Simulation summary

Ba3Pd2PtMn3Ga3 (Cm) / HSE12s / calculated electronic band gap 0.0 eV
In3Ga3SSe5 (Cm), sheet, 1 layer / HSE06+D3 / calculated electronic band gap 2.4 eV
Mo₂RuTe₄ (#2), (010) face, t_film = 13.9 Å / SCAN+rVV10 / calculated electronic band gap 0.4 eV
CaMgP₂Se₆ (#146) / PBE0 / calculated electronic band gap 3.9 eV
NiF₃, (112̄0) thin film, ~10 Å thick, outermost F replaced by Cl / HSE03 / calculated electronic band gap 0.9 eV
Cs₄PtO₄ (#12), (010) face, t_film = 13.2 Å / HSE06 hybrid DFT (remark: doubtful) / calculated electronic band gap 0.4 eV
EuHgPb (#186), (101̄0) face, t_film = 12.9 Å / HSEsol / calculated electronic band gap 0.0 eV
Ag₂CdSiS₄ (#121), (100) face, t_film = 8.3 Å / SCAN+rVV10 / calculated electronic band gap 0.5 eV [measured: bulk Ag2CdSiS4 (Pmn21): band gap = 2.56 eV (powder, diffuse reflectance)]